Simulation summary

r²SCAN+rVV10 run on TiW2Se2S4 (P3m1) finished: V/N = 19.8 Å³ per atom
DFT (r2SCAN) run on tungsten aluminum silicide W3Al2Si4 (#5) finished: V/N = 13.9 Å³ per atom
DFT (r2SCAN) run on TiRhZn6 (P-6m2) finished: V/N = 13.9 Å³ per atom
DFT (r2SCAN) run on Cu6OF11 (#1) finished: V/N = 11.2 Å³ per atom
r²SCAN+rVV10 run on C4H2N3S2 (#2) finished: V/N = 12.0 Å³ per atom [experimental value: volume 13.08 Å³/atom (323 K, diffraction)]
r²SCAN+rVV10 run on Pb(AsF6)2 (#115) finished: V/N = 15.0 Å³ per atom
DFT (r2SCAN) run on thallium silver fluoride Tl2AgF8 (#12) finished: V/N = 14.6 Å³ per atom
DFT (r2SCAN) run on Sc-Co-Pt compound Sc2CoPt (#123) finished: V/N = 16.7 Å³ per atom
DFT (r2SCAN) run on Zr3Pd2PtIn3 (P-62m) finished: V/N = 19.6 Å³ per atom
DFT (r2SCAN) run on lanthanum palladium phosphide La3Pd4P4 (#71) finished: V/N = 19.6 Å³ per atom
DFT (r2SCAN) run on lanthanum rhodium tin arsenide La2Rh4Sn3As (#115) finished: V/N = 21.2 Å³ per atom
r²SCAN+rVV10 run on K3YSb2Se6 (C2/m) finished: V/N = 28.8 Å³ per atom
DFT (r2SCAN) run on yttrium gold germanide YAu2Ge2 (#139) finished: V/N = 19.8 Å³ per atom
DFT (r2SCAN) run on Ni-Au-Al compound Ni5AuAl6 (#65) finished: V/N = 12.5 Å³ per atom
r²SCAN+rVV10 run on Hg3SnTe2F6 (P-3m1) finished: V/N = 21.0 Å³ per atom
DFT (r2SCAN) run on Hf-Mn-In compound HfMnIn5 (#123) finished: V/N = 22.2 Å³ per atom
r²SCAN+U run on strontium iron tungsten oxide Sr2FeWO6 (#2) finished: V/N = 12.7 Å³ per atom [experimental value: Sr2FeWO6 (P21/c): volume 12.57 Å³/atom (diffraction)]
r²SCAN+rVV10 run on cesium palladium uranium sulfide CsPdUS3 (#63) finished: V/N = 25.6 Å³ per atom
DFT (r2SCAN) run on Y3Ir3Ga (Cmcm) finished: V/N = 20.6 Å³ per atom
r²SCAN+U run on bismuth magnesium iron oxide BiMgFe2O6 (#146) finished: V/N = 11.3 Å³ per atom
r²SCAN+rVV10 run on TlHIBr (R3m) finished: V/N = 39.9 Å³ per atom
DFT (r2SCAN) run on barium palladium hydride Ba2PdH4 (#62) finished: V/N = 16.9 Å³ per atom
DFT (r2SCAN) run on Sc-Co-Pt compound Sc2CoPt9 (#123) finished: V/N = 15.3 Å³ per atom
r²SCAN+U+rVV10 run on potassium magnesium manganese chloride K3MgMn2Cl9 (#164) finished: V/N = 24.6 Å³ per atom